Compound; Symmetry; System; Theory; Result; experiment
hexagonal VN; P6_3mc, No. 186; (11-20)-oriented surface, 5.9 Å film; DFT (PBE); EA 4.4 eV; -
rhombohedral ScAlSb2; R3m, No. 160; calcium on the scandium site, 1 in 7; HSE06 hybrid DFT; "theoretical maximum bandgap in the neighbourhood of the Fermi energy 1.162 eV; theoretical HOMO-LUMO energy gap ΔEHL 0.119 eV; maximum site-projected spin moment 0.053 μB"; -
ZnO; -; (10-10) film, about 11 Å thick, with Mg for the outermost Zn; DFT (PBE); theoretical band gap 1.2 eV; -
As2O3; Fdd2; sheet, 2 layers; r2SCAN+rVV10; ionization energy 6.2 eV; -
tetragonal GaAs; I-4m2, No. 119; silicon on the gallium site, under +3% of biaxial strain in the (001) plane, 1 in 16; DFT (PBEsol); "unit-cell edge length a 4.127 Å; unit-cell parameter c 5.481 Å; doped-site bond distance d_avg, averaged over the 4 nearest neighbours 2.421 Å; relative variation of the volume per atom -0.291 %"; -
orthorhombic GeSc2SeTe3; Imm2, No. 44; (100)-oriented surface, 11.6 Å film; r2SCAN meta-GGA; ionization energy 4.9 eV; -
hexagonal Mg5In; P-62m, No. 189; neutral interstitial indium, 36-atom cell; DFT (PBE); electronic DOS in a window of about ±0.4 eV centered on the Fermi energy 0.358 states/eV per atom; -
Ga5P4As; Cm; -; DFT (PBE); minimum optical phonon frequency ω_min at the Γ point (imaginary modes negative) 76.93 1/cm; -
CdCl2; R-3m; sheet, 1 layer; PBE+D3(BJ); energy of cleavage 0.2 J m-2; -
Ta3WN4; Imm2; -; MACE-MPA-0 (machine-learned potential); V/N 11 Å³ per atom; -
zinc-blende GaP; F-43m; neutral P vacancy, 32-atom cell, P-rich; PET-OMat-S (machine-learned potential); formation energy 3.2 eV; -
orthorhombic Ag2S; Cmcm, No. 63; -; PET-OMat-S+D3(BJ) (machine-learned potential); V/N 19 Å³ per atom; Ag2S (P21/c): volume 18.90 Å³/atom (diffraction)